Crystal & Space group & System & Method & Remark & Cell volume per atom [Å³ per atom] & experiment \\
\hline
Al2B4As5P & Cm & - & DFT-r2SCAN & - & 16.2 & - \\
orthorhombic MoHfTiC3 & Imm2 & - & mBEEF & - & 10.7 & - \\
tetragonal InScN2 & P-4m2 & uniaxially strained by +0.75% along [001] & rSCAN & - & 15.0 & - \\
trigonal Pb2AlLaMg & P3m1 & - & HISS & - & 29.0 & - \\
orthorhombic ZnSn3SeTe3 & Amm2 & - & DFT-PBEsol & - & 29.2 & - \\
rhombohedral Zr2CO & R-3m & - & DFT-HSE06 & - & 12.5 & - \\
tetragonal Pt4Mn & I4/m & - & SevenNet-l3i5 (machine-learned potential) & not the ground state & 15.1 & - \\
tetragonal GaAu2BaGe & I-4m2 & -2.25% equibiaxial strain in (110) & DFT-r2SCAN & - & 22.9 & - \\
tetragonal AuTa & P4/nmm & - & DFT-HSE06 & - & 17.6 & - \\
Ti3Ir2Pt & P4/mmm & -1.2% biaxial strain in the (001) plane & DFT-HSE06 & - & 14.7 & - \\
tetragonal Au4Nb & I4/m & uniaxially strained by -1.6% along [001] & DFT-PBEsol & - & 16.9 & - \\
tetragonal SnNi6W & P4/mmm & - & DFT-PBEsol & - & 12.0 & - \\
monoclinic KRbSe6 & C2/m & - & DFT-HSE06 & - & 34.6 & - \\
monoclinic MnTe5 & P2/m & - & MS1 & - & 31.1 & - \\
tetragonal Ni2NbTa & P4/mmm & - & DFT (LDA) & - & 13.4 & - \\
orthorhombic TaSr3N3 & Cmcm & - & MACE-MPA-0 (machine-learned potential) & - & 19.8 & - \\
SrO2 & C2/c & - & DFT-HSE06 & - & 15.1 & SrO2 (I4/mmm): volume 13.76 Å³/atom (diffraction) \\
trigonal SnGeSi4 & P3m1 & under 8 GPa & TM & - & 20.6 & - \\
trigonal KGeSb & P3m1 & - & SCAN & - & 31.5 & - \\
tetragonal Zn2InPdBa & I4mm & - & DFT-PBEsol & - & 22.8 & - \\
cubic perovskite ZnAgF3 & - & - & PET-MAD-S 1.6 (machine-learned potential) & - & 12.6 & volume 11.77 Å³/atom (diffraction) \\
HfMo2O8 & P-3m1 & -2.4% biaxial strain in the (0001) plane & HSE06+D3 & - & 16.3 & - \\
GeBi4STe6 & P-3m1 & - & r2SCAN+rVV10+SOC & - & 32.0 & - \\
MgZr2Rh & P4mm & - & DFT-PBEsol & - & 19.2 & - \\